First-principles data

compound	symmetry	case	lab value	functional	remark	result
AgSb	Pmma, No. 51	-	-	mBEEF	doubtful: it includes the strain energy of another functional's geometry	formation energy 0.04 eV per atom
Ti4Sn2CP	P-3m1, No. 164	1/1 SL	-	OFR2	doubtful: it includes the strain energy of another functional's geometry	formation energy -0.78 eV per atom
SrPd2Ga	Pmmn	-	-	optB88-vdW	-	density of states within about 0.4 eV of the Fermi level 0.344 states/eV per atom
HfSb2	P4/nmm, No. 129	-	HfSb2 (Pnnm): volume = 24.00 Å³/atom (diffraction)	HSE06	-	volume 24.0 Å³ per atom
Pt2InGaSi2	P-4m2, No. 115	1/1 SL	-	r2SCAN	-	density of states within about 0.4 eV of the Fermi level 0.311 states/eV per atom
CrMnO4	Cmcm, No. 63	-	-	PBEsol	not the ground state	largest spin moment on one atom 3.585 μB
VSe2	R3m, No. 160	-	-	v2-sregTM	-	magnetic moment 0.30 μB per atom
CsLuTe2	R-3m, No. 166	-	-	PBEsol	-	hole mass (harmonic mean over directions) 0.290 m_e
wurtzite-derived Zn2SbN3	Cmc2_1, No. 36	-	-	revTPSS	doubtful: the gap is so narrow that the bands may be inverted	electron effective mass 0.05 electron masses
Mn2AlGa	P4/mmm, No. 123	-	-	LDA	-	density of states within about 0.4 eV of the Fermi level 0.556 states/eV per atom; spin polarisation near the Fermi level -37.91 %; largest spin moment on one atom 2.565 μB
Ba2MgCu3P4	P-4m2	-	-	PET-OMAD-S (machine-learned potential)	-	shear modulus (Hill average) 40.85 GPa; Young's modulus (Hill average) 103.5 GPa; elastic constant C11 123.6 GPa; elastic constant C12 58.82 GPa; elastic constant C13 51.56 GPa; elastic constant C33 98.52 GPa
MnFeNi4GaSi	P4mm	2 + 2 superlattice	-	r2SCAN	doubtful: it relaxed to a cell whose proportions differ from the given one's by over 8%	volume 11.5 Å³ per atom
Cr2Co2AlGa	Aem2, No. 39	2/2 SL	-	MACE-MPA-0 (machine-learned potential)	-	formation energy -0.10 eV per atom
U2BiSbTe2	P-4m2, No. 115	1/1 SL	-	WC	-	density of states within about 0.4 eV of the Fermi level 2.137 states/eV per atom; spin polarisation near the Fermi level 86.57 %; largest spin moment on one atom 2.372 μB
chalcopyrite CuGaSe2	I-42d, No. 122	-	-	TASK	-	electron effective mass 0.12 electron masses
YbPtSb	F-43m	-	-	SevenNet-l3i5 (machine-learned potential)	-	shear modulus (Hill average) 26.74 GPa; Young's modulus (Hill average) 72.40 GPa; elastic constant C11 121.0 GPa; elastic constant C12 63.43 GPa; elastic constant C44 25.44 GPa; Poisson's ratio (Hill average) 0.354
Sr2CaIn2Sb4	C2/m, No. 12	-	-	r2SCAN	-	computed band gap 0.00 eV
Zr8Co2IrPt	P42_12, No. 90	2/2 SL	-	r2SCAN	-	computed band gap 0.00 eV
V4MnCrAl2	P-4m2, No. 115	1/1 SL	-	PET-OMat-S (machine-learned potential)	-	bulk modulus 145 GPa
AuIn	P6_3/mmc, No. 194	-	-	WC	-	volume 22.2 Å³ per atom
HfRuGe	Pnma, No. 62	-	-	HSE06	-	computed band gap 0.00 eV
BaSrPb4	P2/m, No. 10	1/1 SL	-	LDA	-	bulk modulus 37 GPa
InBiTeSe	R3m	1 + 1 superlattice	-	r2SCAN	-	volume 31.2 Å³ per atom
Ir2Co2SiGe	P4mm, No. 99	1/1 SL	-	r2SCAN	-	spin polarisation near the Fermi level -55.93 %; largest spin moment on one atom 1.414 μB